## magnesium cadmium zinc sulfide (Mg2CdZnS4) (space group P3m1, No. 156)
TPSS results
calculated minimum vertical band gap: 2.141 eV

## C12H30I4N2 (space group C2/m, No. 12)
DFT (PBEsol) results
calculated minimum vertical band gap: 2.184 eV

## HgO (space group P3221)
rev-vdW-DF2 results
remark: doubtful: two programs disagree under rev-vdW-DF2
calculated minimum vertical band gap: 1.201 eV

## Ge2Te5 (space group C2/m, No. 12)
HSE06 hybrid DFT results
calculated minimum vertical band gap: 0.725 eV

## molybdenum tungsten telluride (Mo3WTe8) (space group Imm2, No. 44), -0.75% (010) biaxial strain
r²SCAN+rVV10 results
calculated minimum vertical band gap: 1.067 eV

## alpha-YPS, uniaxially strained by +1% along [001], zero transverse strain
r2SCAN meta-GGA results
calculated minimum vertical band gap: 5.566 eV

## LiAg2SbSe4 (space group I-4, No. 82)
HSE06 hybrid DFT results
calculated minimum vertical band gap: 1.175 eV

## calcium titanium lead oxide (CaTiPb2O6) (space group F-43m, No. 216), cell parameters taken from CaZrPb2O6
HSE06 hybrid DFT results
remark: doubtful: two programs disagree under PBEsol
calculated minimum vertical band gap: 2.710 eV

## GeBi2S2Te2 (space group Pmm2, No. 25), 0.5 GPa
HSE06 hybrid DFT results
calculated minimum vertical band gap: 0.255 eV

## GeH2ClI (space group Pna2_1, No. 33)
HSE06+D3 results
calculated minimum vertical band gap: 4.707 eV

## KCuSe (space group P63/mmc)
HSE06 hybrid DFT results
calculated minimum vertical band gap: 1.375 eV
median photon energy hν for optical transitions: 5.448 eV

## strontium tin telluride (Sr3SnTe4) (space group Pmm2, No. 25)
DFT (PBEsol) results
calculated minimum vertical band gap: 0.869 eV

## NaPtO6I (space group P312, No. 149)
DFT (PBEsol) results
calculated minimum vertical band gap: 2.088 eV

## 2H-SiC (space group P63mc), started as wurtzite
GW (G0W0 from r²SCAN) results
calculated minimum vertical band gap: 5.226 eV
experiment: SiC (cubic, F-43m): smallest direct gap 6.0 eV (300 K)

## C4H5NO3 (space group P2_12_12_1, No. 19), 4 GPa
r²SCAN+D3(BJ) results
calculated minimum vertical band gap: 4.431 eV

## Sr3Al3Si2SbO14 (space group P321, No. 150)
optB88-vdW results
calculated minimum vertical band gap: 4.209 eV

## cubic perovskite cesium cadmium trichloride
r2SCAN meta-GGA results
calculated minimum vertical band gap: 2.964 eV
experiment: CsCdCl3 (P63/mmc): optical gap 4.75 eV (optical absorption)

## barium zirconium tin oxide (BaZrSn2O7) (space group C2, No. 5)
DSH results
calculated minimum vertical band gap: 5.720 eV

## In2Al2P3Sb (space group Cm, No. 8)
HSE06 hybrid DFT results
calculated minimum vertical band gap: 1.051 eV
polycrystalline shear modulus in the Voigt-Reuss-Hill approximation: 37.75 GPa
Hill Young's modulus E_H: 95.96 GPa
polycrystalline Poisson's ratio ν (Hill average): 0.271
empirical-model Hv: 5.700 GPa
isotropic aggregate V_P: 5.371 km/s

## perchlorobenzene (space group P2_1/c, No. 14)
HSE06+D3(BJ) results
calculated minimum vertical band gap: 4.347 eV
direction-averaged hole mass m_h (harmonic mean): 1.502 m₀

## CsHgGaF6 (space group P312), +1.5% shear strain between [11-20] and [1-100]
SCAN0 results
calculated minimum vertical band gap: 6.227 eV

## stannite CZSiS, -1.6% (110) biaxial strain
HSE06 hybrid DFT results
calculated minimum vertical band gap: 2.534 eV
median photon energy hν for optical transitions: 7.339 eV
strain energy per atom: 4.140 meV atom⁻¹
average in-plane stress (tensile positive): -2.260 GPa
experiment: unstrained Cu2ZnSiS4 (wurtz-stannite, Pmn21): smallest direct gap 3.39 eV (single crystal, E perpendicular to c, extrapolated to 0 K, piezoreflectance)

## carbon bisulfide (space group Cmce, No. 64), 2 GPa
DD-PBE0 results
calculated minimum vertical band gap: 4.331 eV

## ZrTiGe2O8 (space group I-4, No. 82), -1.2% (001) biaxial strain
DD-r²SCANH results
calculated minimum vertical band gap: 5.119 eV